DFT results

Sn2ZrNbO6 in R3m, no. 160
functional: DFT (PBEsol)
remark: without LO-TO splitting
highest optical phonon frequency at Γ: 729 1/cm

B6N5P in P-62m
functional: GFN1-xTB (tight binding)
cell volume per atom: 9.9 Å3/atom

Co2P in Fm-3m, +2.25% biaxial strain in the (001) plane
functional: DFT (PBE)
calculated E_gap: 0.00 eV

ferroelectric lithium metatantalate in R3c, no. 161
functional: GW (G0W0 from PBEsol)
calculated E_gap: 5.51 eV
lab value: optical gap = 4.7 eV (near-stoichiometric ferroelectric LiTaO3, UV-visible-NIR absorption)

ordered W0.5Mo0.5N in Imm2, no. 44, under biaxial strain of +0.8% in the (010) plane
functional: DFT (r2SCAN)
density of electronic states g(E) within roughly 0.2 eV on either side of the Fermi level: 0.406 states/eV per atom
E_strain: 2.158 meV/atom
mean in-plane normal stress in the tension-positive convention: 4.471 GPa

ZrSiO4 in F-43m, on the lattice of GeSiO4
functional: PW91
effective mass of electrons: 0.65 m₀

Co2CuAl2 in R-3m
functional: PET-OMat-S (machine-learned potential)
cell volume per atom: 12.7 Å3/atom

Ag3BrI2 in P-3m1, no. 164
functional: DFT (PBE)
remark: doubtful
orientationally averaged effective hole mass (harmonic average): 0.473 m₀

HfSSe in C2/m, no. 12, +0.75% shear deformation between [010] and [001]
functional: optB88-vdW
orientationally averaged effective hole mass (harmonic average): 0.329 m₀
E_strain: 0.231 meV/atom
τ_shear: 0.415 GPa

Mn3Al in I4/mmm, no. 139, under biaxial strain of +1% in the (001) plane
functional: DFT (PBEsol)
cell volume per atom: 12.0 Å3/atom

HfSiC2 in R3m, no. 160, under biaxial strain of +1.5% in the (0001) plane
functional: HSE06@PBE
calculated lowest direct band-gap energy E_dir: 2.205 eV

V3Re7 in P3m1, no. 156
functional: DFT (PBEsol)
heat of formation: 0.12 eV/atom